Computed values

| crystal | space group | case | functional | remark | result | measured |
|---|---|---|---|---|---|---|
| CrTi₂NbN₄ | #12 | - | DFT-r2SCAN | - | density of states N(E) averaged over approximately EF ± 0.2 eV 0.524 states/eV per atom; spin polarization near the Fermi level 25.98 %; maximum site-projected spin moment 2.331 μ_B | - |
| Sr3PbS4 | P4/mmm | - | DFT-PBEsol | - | min. optical phonon freq. at Γ (imag. as negative) 41.64 cm⁻¹ | - |
| Mg₂LaTaO₆ | #148 | - | DFT-HSE06 | - | cell parameter a 5.566 Å; lattice parameter c 14.31 Å; mass density 6.027 g/cc; average nearest-neighbor distance 2.042 Å; smallest first-neighbour distance of tantalum 1.995 Å; longest Ta bond length in the first coordination shell 1.995 Å | - |
| PbZrO3 | R-3c | - | DFT-HSE06 | - | theoretical bandgap 3.80 eV | - |
| Cu3Au-type VPt₃ | - | - | DFT-r2SCAN | - | cell volume per atom 14.8 Å³ per atom | volume = 14.49 Å³/atom (diffraction) |
| NO₂ | #2 | - | PET-MAD-S 1.6+D3(BJ) (machine-learned potential) | - | cell volume per atom 13.0 Å³ per atom | NO2 (P21/c): volume = 13.54 Å³/atom (228 K, diffraction) |
| In₄NPBi₂ | #156 | at 4 GPa | PET-OMAD-S (machine-learned potential) | - | cell volume per atom 23.4 Å³ per atom | - |
| MgCdZn4O6 | P3 | -3% biaxial strain in the (0001) plane | LMBJ | - | theoretical smallest direct gap 2.803 eV | - |
| FePb₄ | #124 | - | WC | - | magnetization M 0.44 μ_B/atom | - |
| MgAg₂SiTe₄ | #121 | - | DFT-PBEsol | - | theoretical smallest direct gap 0.553 eV | - |
| Fe₂PdMn₆ | #12 | +0.8% biaxial strain in the (001) plane | DFT-PBEsol | not the ground state; doubtful | cell volume per atom 11.1 Å³ per atom | - |
| ZrNb2Si2C5 | P3m1 | - | DFT-PBEsol | - | cell volume per atom 12.9 Å³ per atom | - |
| SrNb2O6 | P-31m | -2.4% biaxial strain in the (0001) plane | DFT-r2SCAN | - | mean biaxial stress (tension positive) -7.774 GPa | - |
| C₉H₇N₅ | #2 | at 1.5 GPa | DFT (LDA) | - | direction-averaged hole mass mh (harmonic mean) 2.628 m_e | - |
| Pb₃Hg₂S₄Te | #160 | - | PET-MAD-S 1.6 (machine-learned potential) | without LO-TO splitting | top zone-centre optical mode 231 cm⁻¹ | - |
| CaCoNiGe₂ | #119 | -2% biaxial strain in the (001) plane | DFT-PBEsol | - | cell volume per atom 15.6 Å³ per atom | - |